We ran SOGGA on ordered Ba0.5Ca0.5Ta0.5Nb0.5O3 in No. 216 (+3% uniaxial strain along [001]) and found that its V/N is 13.3 Å^3/atom.
When PtCuO2 in No. 10 is calculated with DFT (PBEsol), the V/N is 11.8 Å^3/atom.
We ran HSE06+D3 on C6H2Ga2Cl2O4 in P-1 and found that its V/N is 13.2 Å^3/atom.
We ran hybrid DFT (HSE06) on SrZnS2O8 in No. 147 and found that its V/N is 12.9 Å^3/atom.
We ran DFT (r2SCAN) on ordered Ga0.5Al0.5N in No. 156 (P3m1 order with 50% unlike pairs) and found that its V/N is 10.9 Å^3/atom.
Experiment gives unstrained ZrB2 (P6/mmm) a volume of 10.18 Å³/atom (diffraction). We ran DFT (r2SCAN) on AlB2-type ZrB2 (+2% uniaxial strain along [0001]) and found that its V/N is 10.4 Å^3/atom.
When ZrRh6Au2 in No. 71 is calculated with DFT (PBEsol), the V/N is 15.0 Å^3/atom.
We ran DFT (r2SCAN) on CsMg4SbBi2 in P4/mmm and found that its V/N is 33.1 Å^3/atom.